PBEsol predicts that an Al-for-Fe substitution in L12 FePd3 (25% Al) has an a-axis length of 3.831 angstrom, a ⟨d⟩ from the doped site to its 12 NNs of 2.716 angstrom and an atomic volume change ΔΩ/Ω0 of 0.267 %.
r²SCAN gives Ba substituting for Sr in Sr3Pt4Zn4 (I-43m) (8.33% Ba) an a-axis length of 7.813 angstrom, a ⟨d⟩ from the doped site to its 8 NNs of 3.297 angstrom and an atomic volume change ΔΩ/Ω0 of 0.606 %.
r²SCAN gives a Pt-for-vanadium substitution in tetragonal zircon BiVO4 (1 in 6) an a-axis length of 7.284 angstrom, a c of 6.547 angstrom, a ⟨d⟩ from the doped site to its 4 NNs of 1.877 angstrom and an atomic volume change ΔΩ/Ω0 of 1.093 %.
Measurements on Si (Ia-3) find a = 6.636 Å (powder). r²SCAN predicts that Si (Ia-3, #206) has an a-axis length of 6.647 angstrom.